Task: estimate the DFT (r2SCAN) result for rocksalt ZrN (uniaxial strain ∥ [001]: +1.2%).
Answer: phonon-induced electrical resistivity parallel to the basal plane at 300 K 14.31 uOhm cm, phonon-limited resistivity along the c axis at 300 K 16.71 uOhm cm, e-ph coupling constant 0.864 and electron mean free path at 300 K 4.598 nm
Experimentally, unstrained ZrN (Fm-3m) has an electron–phonon coupling constant of 0.627 (by McMillan's formula from the critical temperature). Experimentally, unstrained ZrN (cubic (A1), Fm-3m) has a resistivity of 13.6 μΩ cm. Experimentally, unstrained ZrN (fcc, Fm-3m) has a resistivity of 21 μΩ cm.

Q: What does optPBE-vdW give for Ca₃PbF₈ (space group Pm3̄m)?
A: The B_0 is 77 GPa.